AgYSeS (space group P3m1), -0.5% biaxial strain in the (0001) plane by PBEsol → lowest optical phonon at the zone centre (negative if imaginary) 15.53 cm⁻¹, mean electronic relative permittivity 8.118, long-wavelength refractive index (mean over directions) 2.849, birefringence (extraordinary less ordinary index) -0.035
MoTa2V3C3 (space group P3m1) by HSE06 → calculated band gap 0.00 eV
TaCrBa2O6 (space group Fm-3m) by PBEsol (remark: not the ground state) → highest zone-centre vibration of the computed cell 777.0 cm⁻¹, largest spin moment on one atom 2.424 μB
Al5P3Se3 (space group Pmm2) by SCAN+rVV10 → hole mass (harmonic mean over directions) 0.806 m_e
1T-TiTe2 (space group P-3m1), +1.5% shear strain between [1-100] and [11-20] by HSE06+D3(BJ) → calculated band gap 0.00 eV [lab value: unstrained TiTe2 (P-3m1): band gap = 0 eV (metallic, no gap)]
InRh2Ti (space group P4/mmm) by HSEsol → volume 15.1 Å³ per atom
Sr3SSe2 (space group P-3m1), +1% uniaxial strain along [1-100], other dimensions held by r2SCAN → energy relative to the unstrained cell 0.790 meV/atom, uniaxial stress, positive in tension 0.844 GPa
HgScAu2Si2 (space group P-6m2) by r2SCAN → lattice constant a 4.227 Å, lattice constant c 7.161 Å, density 10.43 g/cm³, mean distance to the nearest neighbour 2.630 Å, shortest distance from Si to its first shell of neighbours 2.513 Å, longest distance from Si to its first shell of neighbours 2.762 Å
TiTaPdAl3 (space group Amm2) by HSEsol → volume 15.3 Å³ per atom
Rh3V (space group Pm-3m) by HISS → lowest optical phonon at the zone centre (negative if imaginary) 136.1 cm⁻¹
NbHf2Se2Te4 (space group P3m1), +1% uniaxial strain along [11-20] by HSE06+D3(BJ) → volume 25.2 Å³ per atom
Mg4HgSeTe4 (space group I-4) by r2SCAN → mean electron mass 0.21 electron masses
CdBiS2I (space group C2/m), on the lattice of MgBiS2I by TPSS → calculated smallest direct gap 1.825 eV
Zn3Te2Se (space group Immm) by LDA → volume 20.4 Å³ per atom
Hf3B4 (space group Immm) by r2SCAN → energy of formation -0.91 eV per atom
body-centered cubic Au by OFR2 → density of states within about 0.2 eV of the Fermi level 0.277 states/eV per atom, mean Fermi velocity 14.17 10⁵ m/s, Drude plasma energy (mean over directions) 9.279 eV, resistivity times mean free path, ρλ (mean over directions) 8.182 10⁻¹⁶ Ω m² [lab value: Au (Fm-3m): plasma energy = 8.45 eV (Drude fit to optical data)]
NiNbGe (space group P4/nmm) by r2SCAN → lattice constant a 3.623 Å, lattice constant c 6.513 Å, density 8.711 g/cm³, mean distance to the nearest neighbour 2.466 Å, mean distance from Ge to its 4 nearest neighbours 2.366 Å
Zn3CdBe3S7 (space group R3m) by r2SCAN → mean electron mass 0.38 electron masses
ZnAuCsTeSe (space group C2/m) by r2SCAN+D4 → volume 31.7 Å³ per atom
Ag2CdSc (space group P4mm) by SevenNet-0 (machine-learned potential) (remark: doubtful: it relaxed to a cell whose proportions differ from the given one's by over 8%) → volume 20.1 Å³ per atom
GaAlAsSb (space group Cc) by PET-OMAD-S (machine-learned potential) → energy of formation -0.23 eV per atom
Ga4Sb3P (space group P-43m) by LAK → calculated band gap 0.36 eV
Fe3Co2 (space group C2/m), +2.4% biaxial strain in the (001) plane, other dimensions held by PBEsol (remark: without LO-TO splitting) → top optical phonon 272 cm⁻¹
CdZnSSe (space group Cm), +1% biaxial strain in the (001) plane, other dimensions held by r2SCAN → lowest optical phonon at the zone centre (negative if imaginary) 43.47 cm⁻¹, mean electronic relative permittivity 5.903, long-wavelength refractive index (mean over directions) 2.430
Ni2ZrSc (space group P4/mmm) by MACE-MPA-0 (machine-learned potential) → bulk modulus 110 GPa
Pt3CoO6 (space group Cmmm), at 2 GPa by HSE06 (remark: not the ground state) → lattice constant a 7.038 Å, lattice constant b 9.874 Å, lattice constant c 3.147 Å, density 11.24 g/cm³, mean distance to the nearest neighbour 1.999 Å, shortest distance from O to its first shell of neighbours 1.960 Å
La3As2Se (space group Immm) by PBEsol → energy of formation -1.75 eV per atom
FeKO6Cl (space group P312) by PBEsol+U+SOC (remark: doubtful: the run may have ended in a false, metastable or unconverged electronic or spin state) → calculated band gap 0.68 eV
W2C (space group I4/mcm) by TM → density of states within about 0.2 eV of the Fermi level 0.554 states/eV per atom
Ag5Sn (space group C2), -2% biaxial strain in the (100) plane by r2SCAN → volume 18.0 Å³ per atom
Sn5PbTe6 (space group P-31m) by LDA → transverse speed of sound in a polycrystal 1.731 km/s, elastic Debye temperature 182.5 K
AlGa2NP2 (space group I-4m2), +3% uniaxial strain along [001], other dimensions held by HSE06 → calculated band gap 1.30 eV